r2SCAN predicts that tetragonal SrRh4P3 (P4/mmm, no. 123) has an a-axis length of 3.919 angstrom and a lattice parameter c of 8.667 angstrom.
r²SCAN+D3(BJ) gives Rh substituting for Se (site 1 of 3) in monoclinic HfSe3 (P2_1/m, no. 11) (on 1 of 24 sublattice sites) an a-axis length of 5.410 angstrom, a b-axis lattice constant of 3.726 angstrom, a lattice parameter c of 9.431 angstrom, an average distance from the impurity site to its closest neighbour of 2.451 angstrom and a volumetric strain based on volume per atom of -0.016 %.
r2SCAN gives rock-salt YSe (Fm-3m) an a-axis length of 5.760 angstrom. When it is measured, a = 5.75 Å (diffraction).
r2SCAN predicts that a sheet of ordered ZrSe0.5Te1.5 has an a-axis length of 7.921 angstrom and a vertical distance between the top and bottom atoms of 3.604 angstrom.